First-principles data

formula; space group; case; theory; result; experiment
Y2VIr3; #166; -; PET-OMAD-S (machine-learned potential); V/N 17 Å^3/atom; -
Ba2InPbP; -; (010) surface slab, thickness ≈ 10 Å, indices referred to the ordered cell; r²SCAN; ionisation energy 3.3 eV; -
AsOF; #4; point defect H_i×, 36 atoms/cell; rVV10; "theoretical largest E_g near the Fermi energy 2.081 eV; theoretical energy gap between occupied and unoccupied states 0.953 eV"; -
Cr4AuGeC2; #187; -; MACE-MPA-0 (machine-learned potential); V/N 12 Å^3/atom; -
ordered Mg0.25Hg0.75Te; #160; (11-20) facet, slab thickness = 6.9 Å; GGA-PBEsol; theoretical min. direct gap 1.039 eV; -
ordered InP0.125As0.375Sb0.5; #25; point defect Sn_In (site 8 of 8), 1 of 16 replaced; r²SCAN; "lattice constant a 4.486 Å; unit cell dimension b 4.478 Å; length of lattice vector c 25.22 Å; mean distance between the dopant and its 4 nearest neighbours 2.853 Å; change in average atomic volume 0.902 %"; -
Ti2NbAl3; #65; (010) facet, slab thickness = 11.9 Å; HSE; theoretical E_g 0.0 eV; -
CaZnAl; -; (100) surface slab, film thickness ~9 Å, plane indexed on the ordered lattice, Mg replacing the outermost Al atoms; GGA-PBEsol; "mean nearest-neighbour distance 2.766 Å; out-of-plane distance between the outermost atoms 7.593 Å; separation between a replacement atom and the closest atom in the rest of the thin film 2.671 Å"; -
NiPt7Al4; #6; -; PET-OMat-S (machine-learned potential); formation energy from the elements -0.8 eV/atom; -
SnTe (tin monotelluride); #164; -; HISS; density of electronic states g(E) within roughly 0.4 eV on either side of the Fermi level 0.131 states/eV per atom; -
Na2LiRhH6; #225; -; PET-OMAD-S (machine-learned potential); "Voigt–Reuss–Hill shear modulus 32.95 GPa; Young's modulus E in the Hill approximation 77.82 GPa; elastic constant C11 78.55 GPa; elastic constant C12 21.71 GPa; elastic constant C44 36.37 GPa; ν_H 0.181"; -
Hg2ZnSTe2; I-4m2; (100) surface, 6.5 Å film; GGA-PBEsol; theoretical E_g 0.7 eV; -
Hf3Ti2S4Se6; Cm; -; r2SCAN+D3(BJ); mean interlayer spacing ⟨d⟩ 6.031 Å; -
In2Al; Fddd; neutral Al-on-In antisite (13-fold site), 36-atom cell, In-rich; PET-OMAD-S (machine-learned potential); ΔE_f 0.1 eV; -
AgInTe2 (silver indium telluride); #122; point defect Sb_Te, 1 of 16 replaced; HISS; "theoretical largest E_g near the Fermi energy 0.620 eV; net magnetic moment of the simulation cell (spin only) 1 μ_B; largest atomic spin magnetic moment 0.273 μ_B"; undoped AgInTe2 (I-42d): band gap 0.96 eV
GdNbO4; P2/c; (010) surface, 10.9 Å film; GGA-PBEsol; "mean nearest-neighbour distance 1.935 Å; slab thickness between the outermost nuclei 10.13 Å; shortest interatomic distance 1.829 Å"; -